DFT results

When orthorhombic CrBrI2 (space group Amm2, orthorhombic) is calculated with r2SCAN+rVV10 (remark: not the ground state), the D_calc is 4.795 g/cm3, the mean nearest-neighbor separation is 2.624 Å, the lattice constant a is 6.483 Å, the unit-cell parameter b is 11.87 Å, the lattice constant c is 6.945 Å and the minimum distance from Cr to any other atom is 2.525 Å.
We ran DFT-LDA on monoclinic BiZnAg (space group C2/m, monoclinic) (ε_biax = -1.2% in the (010) plane) and found that its computed E_gap is 0.00 eV.
We ran GGA-PBEsol on orthorhombic CdLi2SiSe2Te2 (space group Fmm2, orthorhombic) and found that its compression modulus is 33 GPa.
We ran BEEF-vdW on 3R-TaS2 (ε_biax = -0.5% in the (0001) plane) and found that its computed E_gap is 0.00 eV.
We ran DFT-LDA on tetragonal GeS2 (space group I-42d, tetragonal) (ε_biax = -1% in the (100) plane) and found that its atomic volume is 21.4 A^3/atom. Experimentally, unstrained GeS2 (I-42d) has a volume of 22.88 Å³/atom (diffraction).
When tetragonal Zr4HfC4P (space group I4/mmm, tetragonal) is calculated with GGA-PBEsol, the E_f is -0.92 eV per atom.
When trigonal ordered Cs1.5Rb1.5Bi (space group P3m1, trigonal) is calculated with LAK, the density of states N(E) averaged over approximately E_F ± 0.2 eV is 0.525 states/eV per atom.
We ran r²SCAN on tetragonal Al4Ru5Nb (space group P4/mmm, tetragonal) and found that its D_calc is 8.466 g/cm3, its mean nearest-neighbor separation is 2.604 Å, its lattice constant a is 3.045 Å, its lattice constant c is 14.94 Å and its ⟨d_NN⟩ (Nb site, 8-fold coordination) is 2.654 Å.
We ran r²SCAN on cubic Mo2Bi2O7 (space group Fd-3m, cubic) and found that its D_calc is 8.287 g/cm3, its mean nearest-neighbor separation is 2.096 Å, its lattice constant a is 10.50 Å and its ⟨d_NN⟩ (Mo site, 6-fold coordination) is 2.030 Å.
When orthorhombic ordered Sn0.5Ge0.5Pb3 (space group Pmm2, orthorhombic) (pressure: 1.5 GPa) is calculated with DFT-LDA, the density of states N(E) averaged over approximately E_F ± 0.2 eV is 0.259 states/eV per atom.
When tetragonal Sn2ZnRh4Fe (space group P4/mmm, tetragonal) is calculated with GGA-PBEsol (remark: not the ground state), the compression modulus is 198 GPa.
We ran RS-DDH on rhombohedral C12H12CrO6 (space group R3, rhombohedral) (pressure: 0.5 GPa) and found that its computed minimum vertical band gap is 5.835 eV.
We ran PET-OMat-S+D3(BJ) (machine-learned potential) on monoclinic C2N2O6S2 (space group C2/c, monoclinic) (pressure: 6 GPa) and found that its atomic volume is 10.7 A^3/atom.
We ran r²SCAN on cubic Al7Ti (space group Fm-3m, cubic) (ε_biax = -1% in the (001) plane) and found that its D_calc is 3.124 g/cm3, its mean nearest-neighbor separation is 2.793 Å, its shortest Al nearest-neighbour distance is 2.793 Å, its d_max from Al to its first coordination shell is 2.823 Å and its lattice strain perpendicular to the (001) planes is 1.108 %.
When orthorhombic W3V (space group Immm, orthorhombic) ((010)-plane biaxial strain: -2.4%, cell clamped out of plane) is calculated with r²SCAN, the density of states N(E) averaged over approximately E_F ± 0.2 eV is 0.369 states/eV per atom, the average electron speed at the Fermi level is 7.527 10⁵ m/s, the energy relative to the unstrained structure is 39.42 meV per atom and the average of the two in-plane principal stresses (tension taken as positive) is -17.97 GPa.
When triclinic Cs2Sb2TeSe3 (space group P1, triclinic) is calculated with DFT-LDA, the average electron effective mass is 0.61 mₑ.
We ran GGA-PBEsol on rhombohedral GaZnAg2Y4 (space group R-3m, rhombohedral) and found that its wavenumber of the lowest-lying optical phonon at the Brillouin zone centre (negative if imaginary) is 55.18 cm⁻¹.
When MnGa2Al6 (space group P-62m) (+2% uniaxial strain along [0001], other dimensions held) is calculated with BLYP (remark: doubtful), the density of states N(E) averaged over approximately E_F ± 0.2 eV is 0.348 states/eV per atom.
We ran PET-OMAD-S (machine-learned potential) on rhombohedral ordered Mg0.25Hg0.75S (space group R3m, rhombohedral) (remark: without LO-TO splitting) and found that its ω_max(Γ) is 347 cm⁻¹.
When CaNiBr6 (space group R-3) is calculated with r2SCAN+rVV10, the computed minimum vertical band gap is 0.590 eV.
We ran MACE-MPA-0 (machine-learned potential) on monoclinic AuIr2CoY2 (space group C2/m, monoclinic) (remark: without LO-TO splitting) and found that its ω_max(Γ) is 208 cm⁻¹.
We ran rMS-RPBEl on tetragonal In2AuTi3 (space group P4/mmm, tetragonal) (ε_biax = +3% in the (001) plane) and found that its atomic volume is 18.8 A^3/atom.
When tetragonal GdSbO4 (space group I4_1/a, tetragonal) is calculated with MACE-MPA-0+D3(BJ) (machine-learned potential), the atomic volume is 13.1 A^3/atom.
When a 2D slab of NbS2 (uniaxial strain of +2% in the sheet plane, transverse to the shortest primitive vector) is calculated with GFN1-xTB (tight binding), the density of states N(E) averaged over approximately E_F ± 0.2 eV is 1.204 states/eV per atom, the energy relative to the unstrained structure is 1.774 meV per atom and the uniaxial membrane stress (negative in compression) is 0.776 N/m.
When orthorhombic V6ZrHfGe4 (space group Amm2, orthorhombic) (ε_biax = +2.4% in the (001) plane) is calculated with HSE, the energy relative to the unstrained structure is 17.12 meV per atom and the average of the two in-plane principal stresses (tension taken as positive) is 7.281 GPa.
When rhombohedral Ge5S2SeTe2 (space group R-3m, rhombohedral) is calculated with PET-MAD-S 1.6 (machine-learned potential), the E_f is -0.07 eV per atom.
We ran r²SCAN on trigonal Co2Fe7 (space group P-3m1, trigonal) (ε_biax = +1% in the (0001) plane) and found that its density of states N(E) averaged over approximately E_F ± 0.2 eV is 0.347 states/eV per atom, its degree of spin polarisation around E_F is -29.06 % and its maximum site-projected spin moment is 2.837 Bohr magnetons.
We ran r2SCAN+D3(BJ) on C10H10Cl6IN2P (space group C2/m) (remark: doubtful) and found that its harmonic average of the effective mass of holes over crystal directions is 1.950 mₑ.
When trigonal In3Ni2 (space group P-3m1, trigonal) (+2.4% strain along the [0001] axis, no transverse cell relaxation) is calculated with SG4, the computed E_gap is 0.00 eV.
When δ-Al3Ni2 (space group P-3m1) is calculated with EAM (force field), the atomic volume is 15.7 A^3/atom.
When tetragonal Pt2Co (space group I4_1/amd, tetragonal) (opposite spins on successive (110) layers) is calculated with r²SCAN, the density of states N(E) averaged over approximately E_F ± 0.4 eV is 1.495 states/eV per atom, the maximum site-projected spin moment is 2.188 Bohr magnetons and the ΔE vs. the FM-initialized calculation is 382.3 meV per Co atom.
When tetragonal PbIn2Ni5 (space group I4/mmm, tetragonal) is calculated with AM05 (remark: doubtful: it includes the strain energy of another functional's geometry), the E_f is 0.13 eV per atom.